Calculated properties

monoclinic VTi<sub>3</sub>Si<sub>3</sub>Ge (space group Pm), +2% (010) biaxial strain, out-of-plane dimension fixed by DFT-PBE => density of states within about 0.2 eV of the Fermi energy 0.646 states/eV per atom
orthorhombic ZnCdF<sub>4</sub> (space group Cmmm), at 12 gigapascals by DFT-PBE => average volume per atom 12.7 Å³ per atom
copper(II) chloride, nanosheet, uniaxial strain of +3% in the sheet plane, transverse to the shortest primitive vector by DFT-PBE => work function φ 6.46 eV
rhombohedral Ga<sub>3</sub>CaSr<sub>2</sub>Ge<sub>3</sub>H<sub>3</sub> (space group R3) by DFT-PBE => ΔE<sub>f</sub> -0.45 eV per atom
rhombohedral BaTiO3 (space group R3m), +1.5% uniaxial strain along [0001] by GW (G0W0 from PBE) => calculated E<sub>g</sub> 3.95 eV; vs lab value: BaTiO3 (perovskite): band gap = 3.2 eV (approximate, undoped)
α-rhodium(III) oxide, +1.5% (10-10) biaxial strain, out-of-plane dimension fixed by DFT-PBE => calculated E<sub>g</sub> 0.49 eV; vs lab value: unstrained Rh2O3 (I, R-3c): band gap = 1.4 eV
monoclinic HfZrO<sub>4</sub> (space group P2<sub>1</sub>/c) by DFT-PBEsol => ρ 7.333 g/cc, ⟨d<sub>NN</sub>⟩ 2.085 Å, lattice parameter along the a axis 5.817 Å, cell parameter along the b axis 4.841 Å, c 5.816 Å, conventional unit cell angle β 112.6 °
corundum-type In2O3 (space group R-3c), +2% biaxial strain in the (0001) plane by PET-OMAD-S (machine-learned potential) => average volume per atom 13.0 Å³ per atom; vs lab value: unstrained In2O3 (R-3c): volume = 12.61 Å³/atom (diffraction)
HgZn2SeTe2 (space group P3m1), +3% biaxial strain in the (10-10) plane by PET-OMAD-S (machine-learned potential) => lowest zone-center optical phonon frequency (negative if imaginary) 28.28 1/cm
cubic CdAg<sub>2</sub>Mg (space group Fm-3m) by DFT-PBEsol => average volume per atom 17.8 Å³ per atom; vs lab value: volume = 18.29 Å³/atom (diffraction)
trigonal NbTa<sub>3</sub>S<sub>7</sub>Se (space group P3m1) by PBE+D3(BJ) (remark: doubtful) => density of states within about 0.4 eV of the Fermi energy 0.650 states/eV per atom
SnGeO4 (space group Cmmm), +0.5% biaxial strain in the (001) plane by DFT-PBE => calculated minimum vertical band gap 0.962 eV
monoclinic zinc metasilicate (space group Cm) by MACE-MPA-0 (machine-learned potential) => ΔE<sub>f</sub> -2.12 eV per atom; vs lab value: ZnSiO3 (phase not stated): formation enthalpy = -294.6 kcal/mol (298 K)
trigonal GaAgCs<sub>2</sub>Cl<sub>6</sub> (space group P-3m1), uniaxial [0001] strain of +0.8% by DFT-PBE => lowest zone-center optical phonon frequency (negative if imaginary) 32.67 1/cm
tetragonal TaSiGe<sub>2</sub> (space group P-4m2) by DFT-PBE => density of states within about 0.2 eV of the Fermi energy 0.763 states/eV per atom, elastic tensor component C<sub>11</sub> 84.83 GPa, elastic tensor component C<sub>12</sub> 49.87 GPa, elastic tensor component C<sub>13</sub> 65.45 GPa, elastic tensor component C<sub>33</sub> 127.8 GPa, elastic tensor component C<sub>44</sub> -11.71 GPa
rhombohedral Zn<sub>3</sub>Hg<sub>2</sub>S<sub>4</sub>Se (space group R3m) by DFT-PBEsol => harmonic mean of the directional hole effective masses 0.194 m_e